CsMnP4O12 (P21): calculated and measured properties

Volume: lab: 14.21 Å³/atom (diffraction) | calculated: r2SCAN+U 14.43 Å³/atom